DFT results

compound, symmetry, method, formation energy from the elements [eV atom⁻¹], lab value
BeCuO₂, "P4₂/mmc, No. 131", r2SCANh, -1.9, -
AgCaSe₂, "P1, No. 1", r²SCAN, -1.2, -
SnAg₂SrO₄, "Pc, No. 7", r²SCAN, -1.5, -
RuCa₃, "R3̄c, No. 167", r²SCAN, 0.1, -
Be₄HgSe₅, "P2₁, No. 4", r2SCAN+rVV10, -0.8, -
VMg₂O₃, "Cm, No. 8", r2SCAN+U, -2.7, -
BiAuCs₂, "P2₁/m, No. 11", r²SCAN, -0.5, -
Ba2SrCa2(BO3)3Cl, C2221, r²SCAN, -3.1, -
CoYGe, "Pnma, No. 62", PBEsol, -0.7, -
GaMn₃ZrSc, "P6₃mc, No. 186", r²SCAN, -0.3, -
ReC, "P6̄m2, No. 187", r²SCAN, 0.2, -
Ga₃Fe, "P4₂/mnm, No. 136", r²SCAN, -0.1, "formation enthalpy -99.2 kJ/mol (powder, 298 K, direct synthesis calorimetry)"